{"formula": "monoclinic Zr9S2", "sg": "P21/c", "xc": "DFT-r2SCAN", "shear modulus of elasticity [GPa]": 39, "Young's modulus [GPa]": 105}
{"formula": "BiAsO3", "sg": "P21/c", "xc": "DD-RSH-CAM with spin-orbit coupling", "calculated smallest vertical gap relative to the band gap E_g, both from DD-RSH-CAM [eV]": 0.35}
{"formula": "MgB2", "sg": "Cmmm", "xc": "DFT-r2SCAN", "enthalpy of formation [eV/atom]": 0.0, "experiment": "MgB2 (P6/mmm): formation enthalpy = -55.66 kJ/mol, or -0.1923 eV/atom (calorimetry)"}
{"formula": "trigonal molybdenum sulfide selenide", "sg": "P-3m1", "xc": "r2SCAN+rVV10", "enthalpy of formation [eV/atom]": -0.9}
{"formula": "cubic Au4Ge3", "sg": "I-43d", "xc": "DFT-PBEsol", "cell volume per atom [Å³ per atom]": 18}
{"formula": "trigonal CaSiTeO6", "sg": "P312", "case": "temperature: 300", "xc": "Boltzmann equation in r2SCAN", "orientation-averaged phonon thermal conductivity at 300 K from r²SCAN Boltzmann transport calculations [W m-1 K-1]": 13.46, "κ_lat along the lowest-conductivity axis (T = 300 K, r²SCAN) [W m-1 K-1]": 6.00, "ratio of largest to smallest principal lattice thermal conductivity at 300 K from the phonon Boltzmann equation at the r²SCAN level": 2.85, "r2SCAN BTE mode-averaged phonon linewidth normalized by frequency at 300 K [%]": 0.86, "relative coherence contribution to the lattice thermal conductivity at 300 K (BTE, r2SCAN) [%]": 1.22}
{"formula": "trigonal Sb2Te", "sg": "P-3m1", "case": "(0001) face", "xc": "r2SCAN+rVV10", "surface energy per unit area [J/m^2]": 0.3}
{"formula": "monoclinic IrFeGd2B4", "sg": "P21/m", "case": "(111) face", "xc": "r2SCAN+rVV10", "surface energy per unit area [J/m^2]": 2.3}
{"formula": "orthorhombic Cu3Mg2Li3Ge2Si", "sg": "Imm2", "xc": "r2SCAN+rVV10", "density [g cm⁻³]": 4.60, "energy relative to the most stable decomposition products [meV atom⁻¹]": 60, "cohesive energy [eV/atom]": 3.31, "D(E_F) [per eV per atom]": 0.24}
{"formula": "rhombohedral WK6Rb6O6", "sg": "R-3", "xc": "DFT-r2SCAN", "energy width ΔE of the transparent range above the lowest plasmon resonance [eV]": 2.67, "spectral width of the hyperbolic region [eV]": 0.00, "chroma C*": 50, "lightness index L*": 38, "a* (redness/greenness)": 36, "b*": 35}
{"formula": "hexagonal tungsten ditelluride", "sg": "P63/mmc", "case": "temperature: 300, grain: 50", "xc": "Boltzmann equation in PET-OMAD, on a structure that the potential relaxed and DFT didn't", "off-diagonal fraction κ_OD/κ_L at 300 K (phonon Boltzmann transport, MLFF) [%]": 0.15, "four-phonon scattering fraction for heat-carrying phonons at 300 K (BTE, MLIP) [%]": 4.7, "phonon mean free path at 50% cumulative lattice thermal conductivity at 300 K (BTE, machine-learning potential) [nm]": 106.6, "BTE-calculated a-axis lattice thermal conductivity κ_L at T = 300 K using a machine learning potential (MLP) [W m-1 K-1]": 30.79, "κ_lat along the b axis at 300 K from the phonon Boltzmann equation with a machine-learned potential [W m-1 K-1]": 30.79, "κ_L,c(300 K) from MLIP + phonon BTE [W m-1 K-1]": 1.33}
{"formula": "BeSeO4", "sg": "I-4", "case": "temperature: 300", "xc": "DFT-HSE06", "lattice thermal conductivity along the most conductive direction at 300 K from the Boltzmann transport equation with HSE06 [W m-1 K-1]": 16.86, "directionally averaged lattice thermal conductivity κ_L of the isotopically pure crystal at 300 K from the HSE06 phonon BTE [W m-1 K-1]": 15.42, "proportion of heat-carrying phonon scattering due to 4-phonon interactions at 300 K (Peierls-Boltzmann equation, HSE06 hybrid functional) [%]": 26.1, "thermal-conductivity-weighted median phonon mean free path at 300 K from HSE06 BTE calculations [nm]": 30.1, "κ_lat (a axis, 300 K, HSE06 BTE) [W m-1 K-1]": 16.86, "lattice thermal conductivity κ_b at 300 K from HSE06 BTE calculations [W m-1 K-1]": 16.86}
{"formula": "rhombohedral IrBiTe6", "sg": "R-3", "case": "(11-20) face", "xc": "DFT-r2SCAN", "electron work function [eV]": 5.3}
{"formula": "SrFe2O4", "sg": "Pnma", "xc": "DFT-r2SCAN", "enthalpy of formation [eV/atom]": -2.1}
{"formula": "K2NiO2", "sg": "Pa-3", "xc": "r2SCAN+U", "shear modulus of elasticity [GPa]": 8, "Young's modulus [GPa]": 21}
{"formula": "orthorhombic MnThB4", "sg": "Pbam", "case": "(110) face", "xc": "DFT-r2SCAN", "electron work function [eV]": 3.3}
{"formula": "alpha-titanium nitride bromide", "xc": "r2SCAN+rVV10", "B_0 [GPa]": 49}
{"formula": "zinc-blende gallium nitride", "sg": "F-43m", "xc": "DFT-r2SCAN", "shear modulus of elasticity [GPa]": 113, "Young's modulus [GPa]": 284, "experiment": "GaN (F-43m): Young's modulus = 293 GPa (film, Berkovich nanoindentation); GaN (P63mc): shear modulus = 118 GPa"}
{"formula": "NiPd3O4", "sg": "Fmmm", "xc": "r2SCAN+U", "largest local moment [μB]": 1.60, "μ_0M [T]": 0.00, "Fermi-level spin polarization magnitude [%]": 0.00, "energy gain of the FM state over the most stable alternative spin configuration [meV per magnetic atom]": -16.1}
{"formula": "monoclinic CuLa3O6", "sg": "P2/m", "xc": "phonons at Γ and the response to a field (r2SCAN+U)", "static dielectric constant used in AMSET": 18.4, "effective phonon energy for polar optical scattering [meV]": 52}
{"formula": "hexagonal AgCs3", "sg": "P-6m2", "case": "nonmagnetic calculation", "xc": "DFT-r2SCAN", "cell volume per atom [Å³ per atom]": 92}
{"formula": "La2Cu3Al5", "sg": "P4mm", "xc": "DFT-r2SCAN", "enthalpy of formation [eV/atom]": -0.5}
{"formula": "Fe4GeSe6", "sg": "P-4m2", "xc": "DFT-r2SCAN", "shear modulus of elasticity [GPa]": 14, "Young's modulus [GPa]": 33}
{"formula": "rhombohedral Al4CuPt2", "sg": "R-3m", "xc": "DFT-PBEsol", "B_0 [GPa]": 156}